compound & symmetry & experiment & method & remark & volume [Å³ per atom] \\
\hline
monoclinic NiTi & No. 11 & volume = 13.73 Å³/atom (diffraction) & PBEsol & - & 13.3 \\
tetragonal Sc$_3$Ru$_2$Ga & No. 123 & - & HSE06 & - & 17.1 \\
tetragonal Ca$_5$Mg & No. 123 & - & LDA & - & 36.9 \\
tetragonal MgHfSb & No. 129 & - & PBEsol & - & 22.3 \\
tetragonal Hf$_2$Au$_2$In & No. 136 & - & r2SCAN & - & 19.9 \\
orthorhombic Y$_2$Te$_3$ & No. 70 & - & PET-OMAD-S (machine-learned potential) & - & 33.2 \\
orthorhombic AuBi & No. 70 & - & r2SCAN & - & 24.8 \\
monoclinic Ca$_2$MnBiO$_6$ & No. 12 & - & r²SCAN+rVV10 & not the ground state & 12.3 \\
rhombohedral Mg$_2$Pd$_3$Sn$_2$ & No. 160 & - & r2SCAN & - & 18.4 \\
tetragonal CaZnSi$_2$N$_4$ & No. 82 & - & HSE06 & - & 11.2 \\
triclinic Na$_2$Li$_2$HfO$_4$ & No. 2 & - & r2SCAN & - & 11.8 \\
tetragonal Pt$_2$CoPdNi$_4$Si$_4$ & No. 107 & - & HSE06 & - & 12.1 \\